compound & space group & measured & functional & remark & result \\
\hline
Ca1 Te2 Tl2 & #166 & - & r2SCANh & - & calculated least direct gap 1.92 eV; density 6.62 g/cm³; energy above competing phases 17 meV/atom \\
O12 Tb4 Ti3 & #2 & - & HSE06 & 4f levels left out & calculated least direct gap 4.44 eV \\
calcium hafnate & #161 & - & HSE06 & - & calculated least direct gap 6.43 eV; density 6.79 g/cm³; energy above competing phases 12 meV/atom \\
VO & P63/mmc & VO (Fm-3m): density 5.5 g/cm³ & HSE06 & - & calculated least direct gap 3.40 eV; density 5.65 g/cm³; energy above competing phases 28 meV/atom \\
Ga1 N4 P1 Si1 & #24 & - & HSE06 & - & calculated least direct gap 5.01 eV \\
Br2 Sn2 Te1 & #166 & - & HSE06 & - & calculated least direct gap 1.56 eV \\
As1 O3 Y1 & #14 & - & HSE06 & - & calculated least direct gap 5.23 eV; calculated band gap with spin-orbit coupling 5.14 eV \\
RaIn4Se7 & C2/c & - & HSE06 & - & calculated least direct gap 1.52 eV \\
Ga1 In1 N2 & #122 & In0.5Ga0.5N (alloy, wurtzite, P63mc): band gap 1.75 eV (film, 295 K, optical absorption) & HSE06 & - & calculated least direct gap 1.50 eV \\
Ge2SiAs2 & C2/m & - & r2SCAN0 & - & calculated least direct gap 2.25 eV; density 4.34 g/cm³; energy above competing phases 44 meV/atom \\
ScGa3O3N2 & P63/mmc & - & HSE06 & - & calculated least direct gap 3.85 eV; density 5.42 g/cm³; energy above competing phases 52 meV/atom \\
ZrS3 & P21/m & smallest direct gap 2.57 eV (ZrSe3 type, single crystal, E perpendicular to b, optical absorption) & HSE06 & - & calculated least direct gap 2.06 eV \\